LiAsO3 (space group R3c) | HSE06 hybrid DFT | volume: 8.4 A^3/atom; vs experimental value: LiAsO3 (R-3): volume 9.48 Å³/atom (diffraction)
ZnMg4O5 (space group C2/m), V(O) | the study of a defect in DD-RSH-CAM (with r2SCAN's lattice and size correction) | donor ionization energy of the anion vacancy relative to the conduction band edge from DD-RSH-CAM: 2.92 eV | DD-RSH-CAM depth of the defect's deepest level from the nearer band edge: 3.54 eV
YCdAsSe (space group P3m1) | DD-r2SCANH with spin-orbit coupling | difference between the lowest direct and fundamental band gaps (E_dir − Eg) in DD-r2SCANH: 0.47 eV
ZrNiSi (space group Pnma), (210) surface, no spin | r2SCAN meta-GGA | surface energy per unit area: 2.10 J/m2
cubic CsSnCl3 (space group Pm-3m) | r2SCAN meta-GGA | density ρ: 3.45 g/cm3 | energy above the convex hull of competing phases: 27 meV per atom | crystal binding energy relative to isolated atoms: 3.20 eV per atom; vs experimental value: CsSnCl3 (monoclinic, P21/c): density 3.46 g/cm³ (single crystal, X-ray density)
Ce3La2N6 (space group C2/m), He(i) | r2SCAN meta-GGA | E_bind (single He interstitial): -0.28 eV | excess volume of the cell with one added He atom over the pristine cell: 1.4 Å³ | Δμ_tot of the cell upon incorporation of a single He atom: 0.00 μ_B
W4Mg3Se4S4Cl6 (space group P3) | r2SCAN+rVV10 | volume: 21.6 A^3/atom
CsAlO(TeO3) (space group Pnma) | HSE06 hybrid DFT | calculated smallest direct band-gap energy Eg,dir: 4.98 eV | calculated energy gap including spin-orbit interaction: 4.97 eV
SnNa8Ge7O12 (space group R3) | r2SCAN meta-GGA | G: 27 GPa | modulus of elasticity: 67 GPa
RuP (space group P213), (111) surface | r2SCAN meta-GGA | Ead (intact H2, r2SCAN): -0.62 eV
LuAlO3 (space group Ia-3) | r2SCAN meta-GGA | density ρ: 7.36 g/cm3 | energy above the convex hull of competing phases: 43 meV per atom | crystal binding energy relative to isolated atoms: 6.84 eV per atom; vs experimental value: LuAlO3 (perovskite, Pnma): density 8.3 g/cm³ (single crystal, Ce-activated)
Rb3Ba5TiNb2VO15(O2) (space group P1) | an optimally tuned hybrid with spin-orbit coupling | calculated E_gap: 5.83 eV